First-principles data

Within vdW-DF3-opt2, AlI3 (space group P21/c) is found to have a volume of 39.8 Å³ per atom. Measurements on it find a volume of 41.17 Å³/atom (diffraction).

Within r2SCAN0, cubic Laves phase HfZn2 is found to have a volume of 16.3 Å³ per atom. In experiments on it, the volume is 16.34 Å³/atom (diffraction).

CaC2 (space group I4/mmm) was studied in r2SCAN+rVV10, where its volume equals 15.7 Å³ per atom. In experiments on CaC2 (P-1), the volume is 16.32 Å³/atom (diffraction).

Within LAK, Cd2SnO4 (space group Pbam) is found to have a volume of 13.2 Å³ per atom. As measured, it has a volume of 12.51 Å³/atom (diffraction).

Within HSEsol, alpha-CeC2 is found to have a volume of 15.7 Å³ per atom. In experiments on it, the volume is 16.21 Å³/atom (diffraction).

Within RPBE, Y-211 (BaY2CuO5) is found to have a volume of 14.5 Å³ per atom. Experimentally, it has a volume of 13.64 Å³/atom (293 K, diffraction).

Within PBE, rock-salt YbS (space group Fm-3m) is found to have a volume of 21.7 Å³ per atom. Experiment gives it a volume of 22.87 Å³/atom (diffraction).

Ni2HfGa (space group Fm-3m) was studied in LAK, where its volume equals 14.2 Å³ per atom. Experimentally, it has a volume of 13.81 Å³/atom (diffraction).

Within revPBE+D3, CuAl2-type FeGe2 is found to have a volume of 13.7 Å³ per atom.

galena (PbS) (space group Fm-3m) was studied in PBEsol, at 300 K with vibrations, on the crystal relaxed again in that, where its volume equals 26.2 Å³ per atom. Experimentally, PbS (Fm-3m) has a volume of 25.86 Å³/atom (120 K, diffraction).

Within rVV10, α-NaSbS2 is found to have a volume of 24.2 Å³ per atom. When NaSbS2 (P-1) is measured, the volume is 23.95 Å³/atom (diffraction).

Na2B8O13 (space group P21/c) was studied in MS2, where its volume equals 10.6 Å³ per atom. Measurements on it find a volume of 10.47 Å³/atom (diffraction).

Within RPBE, eta-TiNi3 (space group P63/mmc) is found to have a volume of 12.1 Å³ per atom. Experiment gives it a volume of 11.67 Å³/atom (diffraction).

Rb2Zn3(SeO3)4 (space group P21/c) was studied in HSEsol, where its volume equals 17.4 Å³ per atom. In experiments on Rb2Zn3(SeO3)4 (P21/c), the volume is 17.32 Å³/atom (293 K, diffraction).

LaPd2As2 (space group I4/mmm) was studied in PBEsol, where its volume equals 19.0 Å³ per atom.

A15 Mo3Ga (space group Pm-3n) was studied in rVV10, where its volume equals 15.7 Å³ per atom. In experiments on Mo3Ga (Pm-3n), the volume is 15.06 Å³/atom (30 K, diffraction).